Simulation summary

At the GLLB-SC level, NbTaO₅ (P2/m, #10) shows a calculated min. direct gap of 4.956 eV.

According to PBE, Sn₂SbVO₆ (Amm2, #38) (remark: doubtful) has a conduction-band effective mass of 0.76 mₑ.

According to PBEsol, Sr₃Ba (Fm3̄m, #225) has an electronic density of states near the Fermi level (within about 0.2 eV) of 1.367 states/eV per atom, a mean carrier speed at the Fermi energy of 2.319 10⁵ m/s, a Voigt–Reuss–Hill shear modulus of 6.22 GPa, a polycrystalline Young's modulus (Hill) of 15.85 GPa, an elastic constant C11 of 14.26 GPa and an elastic constant C12 of 10.38 GPa.

According to rigid-ion Morse (force field), anatase titania (strained +1.5% in shear between [100] and [001]) has a lowest q = 0 optical phonon frequency ν_opt (minus sign if imaginary) of 258.1 cm^-1.

According to PBE, MgZn (P63/mmc) (-1.2% uniaxial strain along [0001]) (remark: doubtful) has a ΔE vs. the undeformed cell of 0.553 meV per atom.

At the r2SCAN level, MnCdSeTe (P3m1, #156) shows a largest local spin magnetic moment μ_spin of 4.481 Bohr magnetons.

At the PET-OMAD-S (machine-learned potential) level, a 2D sheet of TiZrP₂Cl₂ (isotropic in-plane strain of +2%) shows a ΔE vs. the undeformed cell of 8.840 meV per atom and an avg. in-plane σ2D (tension > 0) of 2.295 N/m.

At the rev-vdW-DF2 level, HgI (Fm-3m) shows an electronic density of states near the Fermi level (within about 0.2 eV) of 0.626 states/eV per atom, a mean carrier speed at the Fermi energy of 6.499 10⁵ m/s and an energy per atom referenced to the I4/mmm structure of 140.4 meV per atom.

At the PBEsol level, potassium germanium triiodide (Pm3̄m, #221) shows a volume per atom of 39.3 Å3/atom.

At the PBE level, CdNiSe2 (R3m) (+1.6% biaxial strain in the (0001) plane, other dimensions held) shows a magnetic moment per atom of 0.29 μB per atom.

At the r2SCAN+rVV10 level, double perovskite strontium copper tellurate shows a bulk modulus K of 139 GPa.

At the PBEsol level, HgNdMgNa (F4̄3m, #216) (uniaxially strained by +1% along [001]) (remark: not the ground state) shows a magnetic moment per atom of 1.03 μB per atom.

At the r2SCAN level, MoNbS₄ (P6̄m2, #187) (uniaxially strained by +1% along [11̄00]) shows an electronic density of states near the Fermi level (within about 0.2 eV) of 0.420 states/eV per atom.

At the optB88-vdW+U level, ZrSeO₄ (P2/m, #10) (at a pressure of 7.5 GPa) shows a calculated electronic band gap of 0.96 eV.

According to LDA, MoSeTe (P3̄m1, #164) ((0001)-plane biaxial strain: -3.6%) has a ΔE vs. the undeformed cell of 38.51 meV per atom and an avg. in-plane stress (+ = tension) of -8.259 GPa.

At the PET-OMat-S (machine-learned potential) level, ZnCdS₂ (Pm, #6) ((001)-plane biaxial strain: +0.75%) shows a ΔE vs. the undeformed cell of 0.889 meV per atom and an avg. in-plane stress (+ = tension) of 0.814 GPa.

According to PBE, Sb₂B₃N₅ (R3m, #160) has an electronic density of states near the Fermi level (within about 0.2 eV) of 0.266 states/eV per atom.

At the SevenNet-l3i5 (machine-learned potential) level, Nb₂Ti₄C₃N₃ (Pm, #6) ((001)-plane biaxial strain: -0.8%) shows a ΔE vs. the undeformed cell of 2.019 meV per atom and an avg. in-plane stress (+ = tension) of -3.910 GPa.

At the r2SCAN level, Nb₂TaP₃ (Fdd2, #43) (strained +1.5% in shear between [010] and [001]) shows an average distance from each atom to its closest neighbor of 2.525 Å, a min. P–1NN distance of 2.524 Å and a longest P bond length in the first coordination shell of 2.546 Å.

According to r2SCAN, NiPtSi₂ (P4mm, #99) (uniaxial strain ∥ [100]: +3%, transverse dimensions constant) has an electronic density of states near the Fermi level (within about 0.2 eV) of 0.253 states/eV per atom, a mean carrier speed at the Fermi energy of 5.760 10⁵ m/s, a ΔE vs. the undeformed cell of 7.562 meV per atom and a uniaxial stress σ (positive in tension) of 6.095 GPa.

Experimentally, unstrained CaB6 (Pm-3m) has a volume of 10.17 Å³/atom (diffraction). At the PBE level, calcium boride (Pm3̄m, #221) ((110)-plane biaxial strain: +2.4%) shows a volume per atom of 10.5 Å3/atom.

According to MACE-MPA-0 (machine-learned potential), monoclinic aluminium niobate (C2/m, #12) (uniaxially strained by -2.4% along [100]) has a ΔE vs. the undeformed cell of 4.051 meV per atom and a uniaxial stress σ (positive in tension) of -4.431 GPa.

When unstrained HGaO2 (Pnma) is measured, the volume is 8.22 Å³/atom (293 K, diffraction). According to MACE-MPA-0 (machine-learned potential), alpha-HGaO2 (Pnma) (+0.75% uniaxial strain along [010]) has a volume per atom of 8.6 Å3/atom.

At the SevenNet-l3i5 (machine-learned potential) level, Au5CuSn6 (P-3m1) (-1.6% biaxial strain in the (0001) plane) shows a volume per atom of 22.9 Å3/atom.

At the B3LYP level, TiSi₂O₆ (C2, #5) (uniaxially strained by -1% along [010]) shows a calculated min. direct gap of 6.436 eV.

At the MACE-MPA-0 (machine-learned potential) level, Ti₂SrSnO₆ (Amm2, #38) shows a lowest q = 0 optical phonon frequency ν_opt (minus sign if imaginary) of 88.66 cm^-1.

According to PBEsol0, MoAsBr (R3m, #160) has a calculated electronic band gap of 1.60 eV.

At the MACE-MPA-0 (machine-learned potential) level, ZrGeSi2O8 (P3) (at 8 GPa) shows a volume per atom of 15.9 Å3/atom.

At the PBE level, AlB₂P₂Sb (P3m1, #156) shows a volume per atom of 17.0 Å3/atom.

According to PBEsol, Sn₂MgO₅ (Cmcm, #63) (uniaxially strained by +1% along [010]) (remark: doubtful) has a reciprocal of the direction-averaged inverse hole effective mass of 1.415 mₑ.

At the rSCAN level, Tb3Al (Pm-3m) (+2% uniaxial strain along [111], other dimensions held) shows a calculated electronic band gap of 0.00 eV.

At the GFN1-xTB (tight binding) level, Ga₄SbAs₃ (P4̄3m, #215) shows a bulk modulus K of 57 GPa.